dicopper tin trisulfide (Cu2SnS3) (space group Cm) (-2% [100] uniaxial strain) was studied in DFT-r2SCAN, where its DOS near E_F (about ±0.4 eV) equals 0.322 states/eV per atom, its strain energy equals 1.523 meV/atom and its longitudinal stress in uniaxial tension (+) or compression (−) equals -1.149 GPa.
pyrite palladium diselenide (-1% [111] uniaxial strain) was studied in DFT-PBEsol, where its DOS near E_F (about ±0.4 eV) equals 0.556 states/eV per atom, its strain energy equals 0.440 meV/atom and its longitudinal stress in uniaxial tension (+) or compression (−) equals -0.737 GPa.
Within DFT-r2SCAN, Ni7Al2Pb2 (space group P-6m2) (on the lattice of Ni7Al2Ge2) is found to have a DOS near E_F (about ±0.4 eV) of 0.467 states/eV per atom.
Within DFT-PBEsol, WNb6C2N5 (space group P3m1) is found to have a DOS near E_F (about ±0.4 eV) of 0.291 states/eV per atom.
Within TPSS, hexagonal iron germanide (ferromagnetic configuration) is found to have a DOS near E_F (about ±0.4 eV) of 0.753 states/eV per atom, a spin polarization ratio near the Fermi energy of -44.16 % and a maximum atom-resolved spin moment of 1.444 Bohr magnetons. In the lab, FeGe (P6/mmm) shows an ordered moment of 1.6 μB (single crystal, for Fe, 4.2 K, single-crystal neutron diffraction).
MoW2TaS8 (space group Pmm2) (+6.75% shear, axes [100] and [001]) was studied in PBE+D3(BJ), where its DOS near E_F (about ±0.4 eV) equals 0.223 states/eV per atom, its strain energy equals 22.02 meV/atom and its σ_shear equals 5.914 GPa.
Within DFT-PBEsol, Mn3FeNi12 (space group P4/mmm) (+4.5% biaxial strain in the (001) plane, other dimensions held) is found to have a DOS near E_F (about ±0.4 eV) of 0.964 states/eV per atom, a spin polarization ratio near the Fermi energy of -8.21 % and a maximum atom-resolved spin moment of 3.196 Bohr magnetons.
TaO4 (space group P4/mcc) was studied in DFT-r2SCAN, where its DOS near E_F (about ±0.4 eV) equals 0.185 states/eV per atom.
Within vdW-DF-cx, TiZrN2 (space group C2/m) (-1.5% [001] uniaxial strain) is found to have a DOS near E_F (about ±0.4 eV) of 0.385 states/eV per atom.
Within DFT-PBEsol, Ru7W3Ti3 (space group R3m) ((0001) plane strained biaxially by +2.4%) is found to have a DOS near E_F (about ±0.4 eV) of 1.224 states/eV per atom, a strain energy of 20.43 meV/atom and a direction-averaged in-plane stress σ_ip (positive for tension) of 9.057 GPa.
Within DFT-PBE, Cu4Cd4AsP3 (space group P-43m) is found to have a DOS near E_F (about ±0.4 eV) of 0.101 states/eV per atom.
NiFeO2 (space group P3m1) ((0001) plane strained biaxially by -1.2%) was studied in DFT-PBE (remark: doubtful), where its DOS near E_F (about ±0.4 eV) equals 0.977 states/eV per atom, its spin polarization ratio near the Fermi energy equals -51.53 % and its strain energy equals 7.582 meV/atom.
Within DFT-PBE, CoPt3Ti4Si8 (space group Pm) is found to have a DOS near E_F (about ±0.4 eV) of 0.627 states/eV per atom.
Within DFT-r2SCAN, V3HfO8 (space group C222) is found to have a DOS near E_F (about ±0.4 eV) of 0.492 states/eV per atom, a spin polarization ratio near the Fermi energy of 99.88 % and a maximum atom-resolved spin moment of 1.171 Bohr magnetons.
InCuSiO4 (space group I212121) was studied in DFT (LDA) (remark: doubtful: it relaxed to a cell whose proportions differ from the given one's by over 8%), where its DOS near E_F (about ±0.4 eV) equals 0.346 states/eV per atom.
Ti4TaW3C4 (space group Cm) (+3% biaxial strain in the (001) plane) was studied in DFT-r2SCAN, where its DOS near E_F (about ±0.4 eV) equals 0.614 states/eV per atom, its strain energy equals 22.45 meV/atom and its direction-averaged in-plane stress σ_ip (positive for tension) equals 9.394 GPa.
Within GFN1-xTB (tight binding), VW3S2Se6 (space group Pm) is found to have a DOS near E_F (about ±0.4 eV) of 0.366 states/eV per atom, a Voigt–Reuss–Hill shear modulus of 31.06 GPa and a Hill Young's modulus E_H of 77.41 GPa.
Within DFT-PBE, Mn2FeCoNi12 (space group I4/mmm) is found to have a DOS near E_F (about ±0.4 eV) of 0.980 states/eV per atom, a spin polarization ratio near the Fermi energy of -39.93 % and a maximum atom-resolved spin moment of 3.334 Bohr magnetons.
Co3NiSi8 (space group Pm-3m) was studied in DFT-PBEsol, where its DOS near E_F (about ±0.4 eV) equals 0.291 states/eV per atom.
Hf3NbO8 (space group I-42m) was studied in DFT-r2SCAN (remark: doubtful: the average over energy may be far from the value at the Fermi level itself, and can even change the other way), where its DOS near E_F (about ±0.4 eV) equals 0.332 states/eV per atom.
Pt4SSeTe6 (space group Pm) was studied in r2SCAN+rVV10, where its DOS near E_F (about ±0.4 eV) equals 0.349 states/eV per atom.
Within DFT-r2SCAN, Mo3ReS8 (space group P-6m2) is found to have a DOS near E_F (about ±0.4 eV) of 0.206 states/eV per atom and a spin polarization ratio near the Fermi energy of 44.03 %.
Within DFT-r2SCAN, Ti3Zr3Hf2N8 (space group P2/m) is found to have a DOS near E_F (about ±0.4 eV) of 0.347 states/eV per atom.
Co3Ni5Si8 (space group Pm) was studied in DFT-PBE, where its DOS near E_F (about ±0.4 eV) equals 0.337 states/eV per atom.
Within LAK, V3Al3P8 (space group R3) is found to have a DOS near E_F (about ±0.4 eV) of 0.253 states/eV per atom, a spin polarization ratio near the Fermi energy of 91.32 % and a maximum atom-resolved spin moment of 2.295 Bohr magnetons.
Within optB88-vdW, Ti7C3N4 (space group I4mm) is found to have a DOS near E_F (about ±0.4 eV) of 0.323 states/eV per atom.
Nb5HfN6 (space group P-31m) was studied in DFT (LDA), where its DOS near E_F (about ±0.4 eV) equals 0.364 states/eV per atom.
Within AM05, WZrN2 (space group P-6) ((10-10) plane strained biaxially by -1.5%) is found to have a DOS near E_F (about ±0.4 eV) of 0.150 states/eV per atom, a strain energy of 9.679 meV/atom and a direction-averaged in-plane stress σ_ip (positive for tension) of -9.104 GPa.
Within DFT (LDA), NbNBr (space group P-3m1) is found to have a DOS near E_F (about ±0.4 eV) of 0.564 states/eV per atom.
PbMnIn2Te4 (space group I-42m) was studied in revPBE, where its DOS near E_F (about ±0.4 eV) equals 0.435 states/eV per atom and its maximum atom-resolved spin moment equals 4.032 Bohr magnetons.
TaW3S8 (space group Pmm2) (-3% biaxial strain in the (010) plane) was studied in DFT-r2SCAN, where its DOS near E_F (about ±0.4 eV) equals 0.256 states/eV per atom.
Co8NbW2Ti (space group R3m) was studied in PBE+rVV10L, where its DOS near E_F (about ±0.4 eV) equals 1.482 states/eV per atom, its spin polarization ratio near the Fermi energy equals -11.75 % and its maximum atom-resolved spin moment equals 0.466 Bohr magnetons.